Calculated properties

Formula & Space group & Case & experimental value & Functional & Remark & Result \\
\hline
Be1 H1 I1 & Pna2₁, orthorhombic & - & - & G0W0 with spin-orbit coupling & - & calculated bandgap energy 5.81 eV \\
CaPd2Ga2 & I4/mmm & - & - & GGA-PBEsol & - & mean atomic volume 18.8 Å³ per atom \\
cesium hydrogen sulfide & I4/m, tetragonal & - & - & r2SCAN+rVV10 & - & D_calc 3.65 g/cc; formation energy with respect to competing phases -198 meV atom⁻¹; cohesive energy E_c 3.04 eV/atom \\
Be4 Pt1 Rh2 & I4/mmm, tetragonal & - & - & r2SCAN+rVV10 & - & transport spin polarization (negative if minority spins dominate) 0.0 %; root mean square Fermi velocity 8.92 10⁵ m/s; minimum plasma energy ħω_p over all directions 4.11 eV; resistivity–MFP product 11.8 10⁻¹⁶ Ω m²; ρλ figure of merit along the optimum axis 9.2 10⁻¹⁶ Ω m²; resistivity times electron mean free path along the axis where the product is largest 27.4 10⁻¹⁶ Ω m² \\
Bi1 N2 Sb1 Th2 & Pccm, orthorhombic & wavelength: 1064, thickness: 10 & - & r²SCAN & - & minimum plasma energy over polarizations 1.14 eV; reflectance at 1064 nm 70 %; −ε_1/ε_2 at 1064 nm 3.55; L* 73; a* (CIE 1976 L*a*b*) 7; yellowness (b*) 11 \\
Au3 H7 Li2 V8 & I4mm, tetragonal & - & - & r²SCAN & - & maximum zone-center phonon frequency without the nonanalytic correction 1281 cm^-1; lowest optical phonon frequency 12 cm^-1; H vibrational wavenumber (in phase with its own images) 1063 cm^-1 \\
trirutile-type lithium hexafluoromolybdate(IV) & P4₂/mnm, tetragonal & - & - & r2SCAN+U & - & enthalpy of formation -2.98 eV/atom \\
In1 Pr1 Sn2 & P4/mmm, tetragonal & - & - & PBEsol, Reuss's bound at 300 K & - & Reuss-averaged bulk modulus at 300 K (PBEsol) 59.4 GPa \\
Cl1 O2 Os1 & P4/mmm, tetragonal & - & - & r²SCAN & - & mean atomic volume 17.0 Å³ per atom \\
PtGeAs & P21/c & - & - & HSE & - & mean atomic volume 18.0 Å³ per atom \\
barium disulfide & C2/c, monoclinic & - & BaS2 (C2/c): highest zone-centre phonon 474 cm⁻¹ (nanostructure, Raman) & r²SCAN & without LO-TO splitting & highest optical phonon frequency at Γ 472 cm^-1 \\
In4 Li1 Sr1 & Cmcm, orthorhombic & - & - & r²SCAN & - & width of the energy window where the principal components of Re ε differ in sign 0.00 eV; CIELAB chroma 2; L* 89; a* (CIE 1976 L*a*b*) 1; yellowness (b*) 2; minimum plasma energy over polarizations 3.80 eV \\
S1 Se1 Ta1 & P3m1, trigonal & - & - & r2SCAN, from the optical spectrum & - & free-carrier plasma energy 4.60 eV \\
Ba1 Hf1 Ni1 Se3 & Cmcm, orthorhombic & - & - & r2SCAN+rVV10 & - & enthalpy of formation -1.52 eV/atom \\
Pd1 Si3 Sr1 & I4mm, tetragonal & - & - & r²SCAN & - & D_calc 4.97 g/cc; formation energy with respect to competing phases 8 meV atom⁻¹; cohesive energy E_c 4.51 eV/atom; DOS(E_F) 0.31 per eV per atom \\
samarium niobate & P2₁/c, monoclinic & - & - & r²SCAN & - & bulk modulus B 143 GPa \\